DFT-r2SCAN run on Rb3Y2ScSe3S3 (space group Cm) finished: calculated band gap = 2.3 eV
DFT-HSE06 run on NaMgSb (space group P4/nmm) finished: calculated band gap = 1.6 eV
DFT-HSE06 run on Cs2RbTa3O6(BO3)2 (space group Amm2) finished: calculated band gap = 4.2 eV
TASK run on Li2ZnSeS (space group P3m1) finished: calculated band gap = 3.6 eV
DFT-HSE06 run on copper vanadium telluride (space group I-4c2) finished: calculated band gap = 0.7 eV
DFT-r2SCAN run on Cu3TaTe4 (space group P-43m) finished: calculated band gap = 1.3 eV
DFT-r2SCAN run on Mn2Fe3Pd3 (space group P-4m2) finished: calculated band gap = 0.0 eV
DFT-r2SCAN run on Cu2GaAlO4 (space group P-3m1) finished: calculated band gap = 1.7 eV [measured: CuAl0.5Ga0.5O2 (alloy, R-3m): band gap = 2.84 eV (optical absorption)]
DFT-r2SCAN run on Nb2BC (space group Cmcm) finished: calculated band gap = 0.0 eV
DFT-r2SCAN run on Os2HfSi (space group Fm-3m) finished: calculated band gap = 0.8 eV
DFT-r2SCAN run on NaC6 (space group P-6m2) finished: calculated band gap = 0.0 eV
DFT-HSE06 run on CuAu2TaTe4 (space group P-42m) finished: calculated band gap = 1.6 eV
DFT-HSE06 run on CuGaOS (space group P21/c) finished: calculated band gap = 1.5 eV
HSE06+D3 run on Bi4Te3S3 (space group R3m) finished: calculated band gap = 0.6 eV [measured: Bi2Te1.5S1.5 (alloy, R-3m): band gap = 0.2 eV (ARPES at 10-80 K)]
DFT-r2SCAN run on Ca2PO3N (space group Pnma) finished: calculated band gap = 4.6 eV
r2SCAN+rVV10 run on Rb6Ba2Pd (space group P-3m1) finished: calculated band gap = 0.0 eV
DFT-HSE06 run on Zn2HfTiN4 (space group Pmn21) finished: calculated band gap = 3.8 eV
HSE06+D3 run on indium monosulfide (space group P-3m1) finished: calculated band gap = 1.5 eV [measured: InS (Pnnm): band gap = 1.9 eV (single crystal, 300 K, optical measurements)]
DFT-HSE06 run on Cs3YBiSb (space group Pmmm) finished: calculated band gap = 0.0 eV
DFT-r2SCAN run on potassium dithioferrate (space group C2/m) finished: calculated band gap = 1.2 eV [measured: KFeS2 (C2/c): band gap = 0.35 eV]
HSE06+D3 run on ZnCl2 (space group Pna21) finished: calculated band gap = 5.6 eV
DFT-HSE06 run on dibarium trisilicate (space group P21) finished: calculated band gap = 6.3 eV
DFT-r2SCAN run on Na2TaNbO4 (space group P-6m2) finished: calculated band gap = 1.5 eV
r2SCAN+U run on Mo2O4(P2O7) (space group Pc) finished: calculated band gap = 2.6 eV